Formula, Space group, Case, Method, Remark, Result, expt.
rhombohedral Pd3Si2, R-3m, "(0001) biaxial strain, ε = +2.4%", HSE06 hybrid DFT, -, N(E) within ~0.2 eV of EF 0.323 states/eV per atom; average in-plane stress (tensile positive) 4.941 GPa, -
tetragonal SrMgZnGa2, I-4m2, 3 GPa, WC, -, N(E) within ~0.2 eV of EF 0.415 states/eV per atom, -
tetragonal NbCoGa2, P4/mmm, -, HSE12s, -, N(E) within ~0.2 eV of EF 0.384 states/eV per atom; spin polarization ratio near the Fermi energy -33.15 %; largest local magnetic moment (spin contribution) 1.913 μ_B, -
CuTlSe2, I-42d, -, DFT-LDA, -, average volume per atom 24.2 Å³ per atom, volume 24.81 Å³/atom (diffraction)
Al3B2As5, R3m, +2.4% biaxial strain in the (10-10) plane, GGA-PBEsol, -, ΔE vs. the undeformed cell 12.78 meV per atom; average in-plane stress (tensile positive) 4.338 GPa, -
tetragonal Fr2AsOCl4F, I4mm, -, HSE06 hybrid DFT, doubtful, unit-cell edge length a 7.172 Å, -
CuPSe, Pmn21, -, GGA-PBEsol, -, formation enthalpy -0.04 eV/atom, -
orthorhombic Ge2N2O, Imm2, "(001) biaxial strain, ε = +1.6%", SCAN0, -, theoretical minimum direct energy gap 5.201 eV, -
Ti3STe5, P3m1, on the lattice of Hf3STe5, BEEF-vdW, -, N(E) within ~0.2 eV of EF 0.592 states/eV per atom, -
rhombohedral Pt2Cu3, R-3m, "(0001) biaxial strain, ε = -1.2%", MEAM (force field), -, lowest ω_opt(Γ) (< 0 if imaginary) 40.45 cm⁻¹, -
rhombohedral Rb2PbSe2O8, R-3m, -, GGA-PBEsol, -, orientationally averaged effective hole mass (harmonic average) 2.773 m₀; shear modulus (VRH average) 17.29 GPa; VRH Young's modulus 45.13 GPa; elastic constant C11 62.16 GPa; elastic constant C12 32.42 GPa, -
tetragonal La2PtGa, P4/mmm, -, GGA-PBEsol, -, average volume per atom 24.6 Å³ per atom, -
PbGe3, R-3m, -, GGA-PBEsol, -, lowest ω_opt(Γ) (< 0 if imaginary) 24.62 cm⁻¹, -
L12 Ni3Ge, -, -, DFT-LDA, without LO-TO splitting, top zone-centre optical mode 307 cm⁻¹, -
Sc2MnCo2Sn, P-3m1, -, r2SCAN meta-GGA, -, theoretical density 6.566 g cm⁻³; average nearest-neighbor distance ⟨dNN⟩ 2.695 Å; unit-cell edge length a 4.487 Å; c lattice constant 5.532 Å; average nearest-neighbor distance at the 14-coordinate Co site 2.953 Å, -
trigonal SnTi2Te6, P-31m, -, r2SCAN+D3(BJ), -, average volume per atom 29.1 Å³ per atom, -
cubic NaSrSb, F-43m, -, GGA-PBEsol, doubtful, orientationally averaged effective hole mass (harmonic average) 3.444 m₀, -
tetragonal Cs2AuCl, P4/mmm, -, GGA-PBEsol, -, formation enthalpy -1.08 eV/atom, -
cubic ZrPd3, Pm-3m, -, WC, without LO-TO splitting, top zone-centre optical mode 201 cm⁻¹, -
tetragonal Fr5CuO2Po, P4/mmm, -, HSE06 hybrid DFT, -, theoretical band gap 1.30 eV, -
tetragonal Ru2Al3, I4/mmm, sheared by +3.38% between the [100] and [001] axes, GGA-PBEsol, without LO-TO splitting, top zone-centre optical mode 413 cm⁻¹, -
SnPb3STeSe2, Pmm2, +1% uniaxial strain along [100], GGA-PBEsol, -, lowest ω_opt(Γ) (< 0 if imaginary) 26.03 cm⁻¹, -
tetragonal Cd4SSe2Te, P-4m2, -, GGA-PBEsol, -, Debye temperature from elastic constants 180.7 K, -
trigonal ScNi2P2, P-3m1, -, GGA-PBEsol, -, "elastic constant C33 203.9 GPa; elastic constant C44 66.40 GPa; isotropically averaged Drude plasma energy 4.569 eV; ħω_p,ab 4.571 eV; Drude plasma energy ħω_p along the c axis 4.564 eV; direction-averaged resistivity scaling figure of merit (ρ0λ) 11.13 10⁻¹⁶ Ω m²", -